DFT results

Q: What does DFT-HSE06 give for AsBaGeRh2 (space group I4mm)?
A: The atomic volume is 21.4 A^3/atom.

Q: What does DFT-HSE06 give for MgAg2SnS4 (space group I-42m)?
A: The electron effective mass is 0.22 m₀.

Q: What does DFT-r2SCAN give for SrCuSi (space group P63/mmc)?
A: The mean density of states in a window of roughly ±0.2 eV centred on EF is 0.641 states/eV per atom.

Q: What does rev-vdW-DF2 give for HfSSe5TiZr (space group Cm) (remark: doubtful: it includes the strain energy of another functional's geometry)?
A: The enthalpy of formation is -1.35 eV atom⁻¹.

Q: What does rVV10 give for HfTiAsP (space group P-6m2)?
A: The mean density of states in a window of roughly ±0.2 eV centred on EF is 0.321 states/eV per atom.

In experiments on BBr2O3RbZn2 (R32), the optical gap is 5.79 eV (UV absorption edge).
Task: estimate the DFT-HSE06 result for BBr2O3RbZn2 (space group R32).
Answer: theoretical smallest direct gap 5.391 eV

Q: What does DFT (LDA) give for MoS6V2 (space group R-3) (uniaxial strain ∥ [11-20]: +2.4%)?
A: The mean density of states in a window of roughly ±0.2 eV centred on EF is 0.675 states/eV per atom, the elastic strain energy is 5.694 meV atom⁻¹ and the axial stress under uniaxial loading (tensile positive) is 4.248 GPa.

Q: What does DFT (LDA) give for Ti2CuAs4 (space group P-4m2) (remark: doubtful: it includes the strain energy of another functional's geometry)?
A: The enthalpy of formation is -0.50 eV atom⁻¹.